Simulation summary

At the r2SCAN level, perovskite-type TaRbO3 shows a volume of 13 Å³ per atom. Experiment gives TaRbO3 (C2/m) a volume of 16.53 Å³/atom (diffraction).
At the PBEsol level, SrPd2In2 (I4/mmm) shows a volume of 24 Å³ per atom.
According to r2SCAN+rVV10, the barium hafnium tungsten oxide Ba2HfWO7 (Ama2) has a static dielectric constant of 27.
At the PBE level, YbZr3Cu2 intermetallic (P4/mmm) shows a density of 7.76 g/cm³, an energy above competing phases of 35 meV/atom, a cohesive energy of 4.67 eV/atom and a states at Fermi level of 0.88 per eV per atom.
At the r2SCAN level, BaTiOF4 (Pca21) shows a computed least direct gap of 4.53 eV.
At the r2SCAN level, the magnesium cadmium indium telluride Mg4Cd2In2Te (I4/mmm) shows a share of sunlight that a flat surface absorbs of 17 %, a plasmonic quality −ε1/ε2 at 800 nm of 1.42, a reflectance at 800 nm of 86 % and a transmittance of daylight through a film 10 nm thick of 20 %.
According to PBEsol, the sodium palladium hydride NaPdH (P4/mmm) has a formation energy of -0.2 eV per atom.
According to phonons alone in r2SCAN, at 300 K, the lithium platinum hydride LiPtH2 (R-3m) has a mean free path of electrons at 300 K in r2SCAN of 33.7 nm.
At the r2SCAN level, the yttrium niobium sulfide YNb3S6 (Cm) shows a density of 4.64 g/cm³, an energy above competing phases of -33 meV/atom and a cohesive energy of 5.76 eV/atom.
At the r2SCAN+rVV10 level, the strontium chromium molybdenum sulfide SrCrMoS4 (Pm) shows a largest atomic moment of 2.65 μB, a magnetisation of 0.00 T and a lead of parallel spins over the best other order of -76 meV per magnetic atom.
According to r2SCAN+rVV10, SrCaGa6 intermetallic (Imm2) has a volume of 21 Å³ per atom.
At the a learned potential, in random cells that it relaxed and DFT didn't level, the lutetium scandium tungsten nitride LuScW2N6 (Pc) (pair: Lu Sc) shows an ordering energy by a learned potential, in cells that it relaxed and DFT didn't of -1 meV per atom.
At the HSE06+D3 level, the tin sulfide SnS2 (C2/m) shows a formation energy of -0.4 eV per atom. Measurements on SnS2 (P-3m1) find a formation enthalpy of -153.6 kJ/mol (298 K).
At the a switching path (energies and Berry phases in r2SCAN) level, LiSi2BO6 (P21) shows an ideal switching field of 26.0 MV/cm.
At the r2SCAN+rVV10 level, the barium copper antimonide BaCu2Sb2 (P4/nmm) shows a computed band gap of 0.0 eV.
At the r2SCAN level, the rubidium lithium hafnium selenide RbLiHfSe3 (Cmcm) (remark: without LO-TO splitting) shows a highest zone-center phonon of 455 cm⁻¹.
At the PBEsol level, Sr2Tl5In (Amm2) shows a volume of 29 Å³ per atom.
At the r2SCAN+rVV10, from the optical spectrum level, LiIn3Bi (R3m) shows a plasma energy of the free electrons of 3.55 eV.
According to r2SCAN, the strontium copper oxide SrCu2O2 (I41/amd) has an electronic permittivity by r2SCAN of 5.62.
According to r2SCAN, MoNa3O3F3 (R3) has a magnetic moment of 0.0 μB per atom.
At the r2SCAN level, NaSrLaBr6 (P3) shows a formation energy of -2.2 eV per atom.
At the an optimally tuned hybrid with spin-orbit coupling level, the copper aluminum tin phosphide CuAlSn2P4 (I-42m) shows a computed band gap of 1.1 eV.
According to G₀W₀@r2SCAN, the lithium aluminum sulfide LiAlS2 (Pna21) has a least direct gap by G0W0 from r2SCAN of 6.31 eV and an excess of the least direct gap over the band gap by G0W0 from r2SCAN of 0.00 eV.
According to r2SCAN, LaPS4 (I41/acd) has an electronic permittivity of 5.24.
At the r2SCAN level, Ti2KCO2 (P-3m1) shows an energy above competing phases of 48 meV/atom and a states at Fermi level of 0.22 per eV per atom.
According to HSE06, BeCN2 (Fmm2) has a computed band gap of 4.1 eV.
According to r2SCAN, of the electrons alone, at long wavelengths, the rubidium barium niobium oxide RbBa2Nb3O10 (P4/mmm) has a refractive index of 2.077 and a birefringence of 0.198.
At the anisotropic Eliashberg theory in PBEsol level, ZrWRe (Imma) shows a superconducting temperature by anisotropic Eliashberg theory of 0.9 K.
According to r2SCAN+rVV10, BaNH (P4/nmm) has a magnetic moment of 0.0 μB per atom.
According to r2SCAN+rVV10, PdPS (Pbcn) has a magnetic moment of 0.0 μB per atom.
According to r2SCAN, sulvanite-type TaCu3Se4 has a hole mass in the heaviest direction of 0.826 mₑ and a holes' distance to the next band at their edge of 0.00 eV.
At the r2SCAN, for the best-conducting or the mean polarisation level, GaAl2 (I4/mmm) shows an energy of the lowest plasmon for the best-conducting or the mean polarisation of 15.12 eV.